Computed values

When monoclinic FeBi2F8 [C2/m] is calculated with r2SCAN0, the largest spin moment on one atom is 3.625 μB.

We ran PBEsol+SOC on tetragonal CuC4N6 [P4_2/mnm] and found that its largest spin moment on one atom is 0.636 μB and its largest orbital moment on one atom, in size is 0.032 μB. Experiment gives CuC4N6 (Pnnm) an ordered moment of 1.05 μB (powder, for Cu).

When tetragonal Rb2MgMnF6 [P4/mmm] (+0.5% biaxial strain in the (001) plane) is calculated with DSH (remark: not the ground state), the largest spin moment on one atom is 4.724 μB.

We ran PBEsol+SOC on a nanosheet of PuBr3 (plutonium tribromide) and found that its largest spin moment on one atom is 4.690 μB and its largest orbital moment on one atom, in size is 3.273 μB.

When tetragonal SmAsO4 (samarium arsenate) [I4_1/a] is calculated with r2SCAN-L, the largest spin moment on one atom is 4.900 μB.

We ran LAK on Cs3FeO4 [I4/mmm] and found that its largest spin moment on one atom is 3.108 μB.

We ran HSE06 on trigonal RuCoPbO6 [P-31c] and found that its largest spin moment on one atom is 1.252 μB.

When rhombohedral BiMnO3 (bismuth manganite) [R3] is calculated with HSE06 (remark: not the ground state), the largest spin moment on one atom is 4.460 μB. As measured, BiMnO3 (monoclinic perovskite, C2) has an ordered moment of 3.2 μB (for Mn, 20 K, neutron powder diffraction).